[r2SCAN meta-GGA] rutile tin dioxide, +1.6% strain along the [110] axis, no transverse cell relaxation (remark: without LO-TO splitting): highest Γ-point phonon frequency = 746 cm⁻¹ [observed: unstrained SnO2 (rutile, P42/mnm): highest zone-centre phonon = 782 cm⁻¹ (single crystal, B2g, Raman active)]
[SCAN] ordered Ga₀.₃₇₅Al₀.₆₂₅ (space group #65): DOS within ~0.2 eV of E_F = 0.390 states/eV per atom
[DFT-LDA] YSn₃Sb₄ (space group #221): volume per atom = 28.1 Å^3/atom
[MACE-MPA-0+D3(BJ) (machine-learned potential)] K2NiF4-type Ca2SiO4 (space group I4/mmm): volume per atom = 10.7 Å^3/atom [observed: Ca2SiO4 (P21/c): volume = 12.32 Å³/atom (diffraction)]
[HSE06 hybrid DFT] LuWN₃ (space group #6) (remark: doubtful: it includes the strain energy of another functional's geometry): enthalpy of formation = -0.96 eV atom⁻¹
[r2SCAN meta-GGA] Fe₂Co₂Ni₃Pt (space group #69): compression modulus = 209 GPa
[SevenNet-0 (machine-learned potential)] Ga₃AlAs₂Sb₂ (space group #156): volume per atom = 26.8 Å^3/atom
[MACE-MPA-0+D3(BJ) (machine-learned potential)] In3AsS3 (space group Cm), +3% uniaxial strain along [001]: lowest zone-center optical phonon frequency (negative if imaginary) = 33.54 cm⁻¹
[DFT (PBEsol)] Pb3GeS3Se (space group Pmmm): shear modulus (VRH average) = 34.03 GPa, Young's modulus (Voigt–Reuss–Hill average) = 85.93 GPa, Poisson's ratio ν_H in the Hill approximation = 0.263, polycrystalline longitudinal sound velocity = 3.811 km s⁻¹, aggregate shear-wave velocity V_S = 2.162 km s⁻¹, Debye temperature Θ_D from the average sound velocity = 245.5 K
[DFT-LDA] ZrIr₂ (space group #65): volume per atom = 15.7 Å^3/atom [observed: ZrIr2 (Fd-3m): volume = 16.61 Å³/atom (diffraction)]
[r2SCAN+rVV10] MoNi (space group P4/mmm), on the lattice of MoIr (remark: doubtful: the cells may be in different spin or electronic states, so their differences needn't come from the stated change): (ρλ)_ab = 6.137 10⁻¹⁶ Ω m², (ρλ)_c = 9.823 10⁻¹⁶ Ω m²
[PET-OMat-S (machine-learned potential)] RuGeSi (space group #189) (remark: doubtful: the cell is unstable against strain in DFT): compression modulus = 142 GPa
[r2SCAN meta-GGA] ZrSi₂C₃ (space group #25): lowest zone-center optical phonon frequency (negative if imaginary) = 99.38 cm⁻¹, κ_l,avg (300 K) = 35.13 W/mK, isotopically pure lattice thermal conductivity κ_pure at 300 K, averaged over x, y and z = 38.11 W/mK
[r2SCAN meta-GGA] LaCuPb (space group #186): volume per atom = 25.5 Å^3/atom
[DFT-LDA] Sr₂PdGa₃ (space group #187): volume per atom = 23.5 Å^3/atom
[r2SCAN meta-GGA] PbSb2O6-type strontium metaantimonate (space group #162): enthalpy of formation = -2.15 eV atom⁻¹